First-principles data

MgIn2HfO6 in R-3, rhombohedral, -1.5% uniaxial deformation along [1-100], cell otherwise fixed
functional: HSE06
computed band gap: 4.30 eV

thortveitite (scandium disilicate) in C2/m, monoclinic
functional: r2SCAN
computed band gap: 4.94 eV

Y4Hf3Si3O18 in Cm, monoclinic
functional: GW (G0W0 from r2SCAN)
computed band gap: 5.81 eV

Ag2CaSnO4 in P2/m
functional: PBEsol
computed band gap: 0.00 eV

Li5HF4 in R-3m, rhombohedral, under biaxial strain of +4.5% in the (0001) plane, other dimensions fixed
functional: HSE06
computed band gap: 6.32 eV

Be2ZnSe3 in Cc, monoclinic
functional: HLE17
computed band gap: 3.84 eV

BaCa2CdSi2O8 in P-3m1, trigonal, fixed BaCa2MgSi2O8 cell
functional: HSE06
computed band gap: 6.32 eV

GeSSe in P63mc, on the lattice of SnSSe
functional: LAK
computed band gap: 0.51 eV

ε-tantalum nitride in P-62m, hexagonal, applied [1-100]–[11-20] shear of +2.4%
functional: HSE06
computed band gap: 0.00 eV
measured: unstrained TaN (ε, hexagonal, P-62m): band gap = 0 eV (a metal, no gap)

Sc2SeTe2 in R-3m, rhombohedral, under biaxial strain of +2.4% in the (0001) plane, other dimensions fixed
functional: v2-sregTM
computed band gap: 0.57 eV

Sn6SSeTe4 in Cm, monoclinic
functional: HSE06
computed band gap: 0.30 eV

BeCu2I4 in I-42m, tetragonal
functional: rSCAN
computed band gap: 2.61 eV

Sn4SSe6Te in P3m1, trigonal
functional: HSE06+D3(BJ)
computed band gap: 0.00 eV

C4H20B4Cl2N2O6 in P-1, triclinic, external pressure of 1 GPa
functional: HSE06+D3
computed band gap: 5.37 eV

CaPdAgPb2 in I-4m2, tetragonal
functional: LAK
computed band gap: 0.00 eV

Nb2MoWPt2Al10 in Fmm2
functional: WC
computed band gap: 0.00 eV

CsRbK2Ca4Sb4 in I4mm, tetragonal
functional: SCAN0
computed band gap: 2.93 eV

orthorhombic calcium zirconate, +1.6% uniaxial deformation along [010]
functional: WC
computed band gap: 4.04 eV

Rb2NbI6 in Fm-3m, cubic
functional: PBEsol
computed band gap: 0.00 eV

Co4Au in I4/m, tetragonal, treated as non-magnetic
functional: HSE06
computed band gap: 0.00 eV

Mn3ZnSeTe3 in P3m1, trigonal
functional: HSE06
computed band gap: 1.43 eV

C3H3BrN2O3 in P2_1/m, monoclinic, ε_biax = -0.5% in the (001) plane
functional: r2SCAN+rVV10
computed band gap: 3.23 eV

TaW2Sn in Ama2, orthorhombic
functional: HSE06
computed band gap: 0.00 eV

MgCu2SiS4 in Pmn2_1, orthorhombic, ε_biax = +1.5% in the (100) plane
functional: HSE06
computed band gap: 3.02 eV
measured: unstrained MgCu2SiS4 (Pmn21): band gap = 3.2 eV (powder, UV/Vis/NIR diffuse reflectance)